Calculated properties

When Sc3InAlN5 (Cm) is calculated with GGA-PBE, the calculated minimum vertical band gap is 1.469 eV. We ran HSE on HfZrTi2O8 (Cm) (under uniaxial strain of -1% in the [010] direction) and found that its calculated minimum vertical band gap is 5.142 eV. When Mg2AsI (R3m) (under uniaxial strain of +1.5% in the [11-20] direction) is calculated with PBE+D3(BJ), the calculated minimum vertical band gap is 0.722 eV. We ran rev-vdW-DF2 on CdSnO2 (P4mm) and found that its calculated minimum vertical band gap is 1.139 eV. Measurements on unstrained BaTiO3 (tetragonal, P4mm) find a smallest direct gap of 3.05 eV (single crystal, 298 K, from k^2 extrapolation, optical absorption edge). When tetragonal BaTiO3 (P4mm) (+1% biaxial strain in the (001) plane) is calculated with GGA-PBE, the calculated minimum vertical band gap is 2.287 eV. In experiments on GaSe (P63/mmc) at ambient pressure, the smallest direct gap is 1.97 eV (powder, diffuse reflectance). We ran PBE+D3(BJ) on β-GaSe (P63/mmc) (at 1.5 GPa) and found that its calculated minimum vertical band gap is 0.877 eV. We ran rev-vdW-DF2 on YGaAl4N6 (Cm) ((001) in-plane biaxial strain of +0.5%) and found that its calculated minimum vertical band gap is 2.880 eV. In the lab, unstrained PbTe (rocksalt, Fm-3m) shows a smallest direct gap of 0.32 eV (300 K). When rock-salt lead(II) telluride (uniaxial ε_[001] = +2.4%, ε⊥ = 0) is calculated with GW (G0W0@PBE), the calculated minimum vertical band gap is 1.069 eV. In experiments on unstrained ZnO (wurtzite, P63mc), the band gap is 3.37 eV (bulk). We ran GW (G0W0@PBE) on wurtzite ZnO (P63mc) (+4.5% shear strain between [11-20] and [0001]) and found that its calculated minimum vertical band gap is 2.053 eV. When ordered ZnS0.875Se0.125 (P3m1) (+1.5% (0001) biaxial strain, out-of-plane dimension fixed) is calculated with GGA-PBE, the calculated minimum vertical band gap is 1.424 eV. Experiment gives BaLi2SnSe4 (I-42m) a band gap of 2.18 eV (tetragonal). When BaLi2SnSe4 (I-42m) is calculated with PW91, the calculated minimum vertical band gap is 1.592 eV. We ran revTPSS on CsY2CAs (P4mm) ((001) in-plane biaxial strain of -1%) and found that its calculated minimum vertical band gap is 0.453 eV.